DFT results

When orthorhombic BaCaHfZrO$_{6}$ (No. 47) is calculated with GW (G₀W₀@PBE), the theoretical smallest direct gap is 5.130 eV.
When monoclinic Pb$_{6}$S$_{3}$Se$_{2}$Te (No. 10) (-1% [100] uniaxial strain) is calculated with PBEsol, the lattice constant a is 7.352 Å, the lattice constant b is 4.299 Å, the lattice constant c is 10.55 Å, the density is 8.092 g/cm³, the mean distance to the nearest neighbour is 3.003 Å and the shortest distance from S to its first shell of neighbours is 3.003 Å.
Experimentally, Si3N4 (amorphous) has a band gap of 5.0 eV (approximate value). When willemite-II trisilicon tetranitride (No. 220) is calculated with HSE06@PBE, the theoretical band gap is 5.6 eV.
When rhombohedral PbSiC$_{2}$ (No. 160) ((0001) biaxial strain, ε = -3%) is calculated with RPBE, the theoretical band gap is 0.2 eV.
When trigonal NbMoN$_{2}$ (No. 164) is calculated with PBEsol, the volume is 10 Å³ per atom.
We ran PBE on orthorhombic Sc$_{3}$InN$_{4}$ (No. 65) and found that its mean electron effective mass is 0.31 electron masses.
In experiments on SiC (P3m1), the volume is 10.33 Å³/atom (diffraction). When rhombohedral carborundum (No. 160) is calculated with PET-MAD-S 1.6 (machine-learned potential), the volume is 11 Å³ per atom.
We ran HSE06@PBE on CdSbS2Br (C2/m) (+3% uniaxial strain along [100], other dimensions held) and found that its theoretical smallest direct gap is 2.287 eV.
We ran Stillinger-Weber (force field) on rhombohedral Cd$_{4}$HgTe$_{5}$ (No. 160) and found that its volume is 34 Å³ per atom.
When MgCd4Te5 (Imm2) (+3.6% biaxial strain in the (010) plane) is calculated with PBE (remark: doubtful), the energy relative to the unstrained cell is 16.20 meV/atom.
We ran PET-OMat-S (machine-learned potential) on monoclinic PdNi$_{3}$Ge$_{2}$Si$_{2}$ (No. 6) ((001) biaxial strain, ε = -1.5%) and found that its volume is 13 Å³ per atom.
We ran SevenNet-l3i5 (machine-learned potential) on trigonal Ta$_{2}$TiC$_{3}$ (No. 164) ((11$\bar{2}$0) biaxial strain, ε = -1.5%) and found that its volume is 11 Å³ per atom.